Calculated properties

| Crystal | Space group | Case | measured | Theory | Remark | Calculated band gap Eg [eV] |
|---|---|---|---|---|---|---|
| orthorhombic lanthanum rhodium oxide | Pnma, No. 62 | on the r2SCAN structure | band gap 1.35 eV | LAK | - | 1.1 |
| orthorhombic praseodymium scandium oxide | Pnma, No. 62 | on the r2SCAN structure | band gap 4.74 eV | PBE0 | 4f levels left out | 6.8 |
| orthorhombic Bi2I4O13 | P212121, No. 19 | - | - | HSE06+D3 | - | 4.5 |
| Sn2P2Se6 | P21/c | on the r2SCAN+rVV10 structure | band gap 1.73 eV (single crystal) | G0W0 from r2SCAN | - | 2.0 |
| beta-K2SO4-type thallium(I) selenate | - | - | - | revTPSS | it relaxed far from the starting structure | 3.4 |
| beta-magnesium molybdate | - | - | optical gap 4.97 eV (the energy at which the edge's Urbach tails converge, from 100 to 500 K, by optical absorption, on a single crystal) | r2SCAN+rVV10 | - | 4.1 |
| monoclinic RbAuI3 | C2/m, No. 12 | on the r2SCAN+rVV10 structure | band gap 1.11 eV (distorted double perovskite, monoclinic, powder absorption spectroscopy) | r2SCAN with its own U and V | - | 0.3 |
| monoclinic samarium orthophosphate | P21/c, No. 14 | - | - | DFT (PBEsol) | 4f levels left out | 5.8 |
| monoclinic dibarium titanate | P21/c, No. 14 | - | - | HSEsol | - | 5.7 |
| hexagonal YAlO3 | P63/mmc | on the r2SCAN structure | - | G0W0 from r2SCAN | - | 6.2 |
| mullite-type Bi2Ga4O9 | - | - | band gap 2.75 eV (powder) | HSE06 hybrid DFT | - | 4.3 |
| orpiment (diarsenic trisulfide) | P21/c, No. 14 | - | band gap 2.5 eV (monoclinic) | rVV10 | - | 1.6 |
| wurtz-stannite Li2CdGeS4 | - | on the r2SCAN structure | band gap 3.1 eV (powder, diffuse reflectance) | G0W0 from HSE06 | - | 4.3 |
| half-Heusler yttrium platinum antimonide | - | on the r2SCAN structure | band gap 0.16 eV (high-temperature resistivity) | LC-ωPBE | - | 4.5 |
| tetragonal Sr3Cu2Sc2O5S2 | I4/mmm, No. 139 | - | band gap 3.11 eV (powder, diffuse reflectance) | DFT (PBEsol) | - | 1.8 |
| NdGaO3 | Pnma | - | band gap 3.8 eV (single crystal) | HSEsol | 4f levels left out | 5.8 |
| DyAs | Fm-3m | - | - | AM05 | 4f levels left out | 0.0 |
| rutile (titania) | - | - | band gap 3.0 eV (rutile, direct) | HSE06 hybrid DFT | - | 3.4 |
| corundum-type rhodium sesquioxide | - | - | band gap 1.4 eV (I) | revTPSS | - | 0.8 |
| monoclinic K3SmAs2S8 | C2/c, No. 15 | - | band gap 2.2 eV (UV/vis/NIR spectroscopy) | B3LYP | 4f levels left out | 3.1 |
| TaCl5 | C2/m | - | - | MS2 | - | 3.1 |
| delta-caesium lead iodide | Pnma, No. 62 | on the r2SCAN+rVV10 structure | - | G0W0 from r2SCAN | - | 4.0 |
| zinc blende boron monophosphide | - | on the r2SCAN structure | band gap 2.2 eV (powder, optical spectroscopy) | evGW0 | - | 2.2 |
| Ba3InS4Cl | I4/mcm | - | - | SCAN | - | 3.3 |
| orthorhombic NaGe3P3 | Pmc21, No. 26 | - | optical gap 2.06 eV (at an unstated temperature, by diffuse reflectance) | HSE06+D3 | - | 1.7 |
| monoclinic ZnB12O14(OH)10 | P21/c, No. 14 | on the r2SCAN+rVV10 structure | - | DD-r2SCANH with spin-orbit coupling | - | 10.6 |
| orthorhombic Ba2InSbSe5 | Cmc21, No. 36 | - | band gap 1.92 eV (powder) | B3LYP | - | 1.9 |
| monoclinic Pb2Nb2O3(SeO3)4 | C2/c, No. 15 | on the r2SCAN structure | Pb2Nb2O3(SeO3)4 (monoclinic): band gap 3.15 eV | G0W0 from PBE | - | 4.5 |
| LiNbO3-type lithium metatantalate | - | on the r2SCAN structure | band gap 4.5 eV (UV absorption edge) | evGW0 | - | 6.2 |
| ZrSiO4 | I41/amd | on the r2SCAN structure | band gap 6.5 eV (body-centred tetragonal, approximate experimental value) | CAM-B3LYP | - | 9.8 |
| orthorhombic diindium tritelluride | Imm2, No. 44 | - | In2Te3 (α, F-43m): band gap 1.1 eV (298 K) | HSE06+D3 | - | 1.0 |
| tetragonal dodecacalcium hepta-aluminate | I-4, No. 82 | on the r2SCAN structure | Ca12Al14O33 (I-43d): band gap 7.0 eV (stoichiometric insulating C12A7, approximate) | PBEsol-1/2 | - | 3.7 |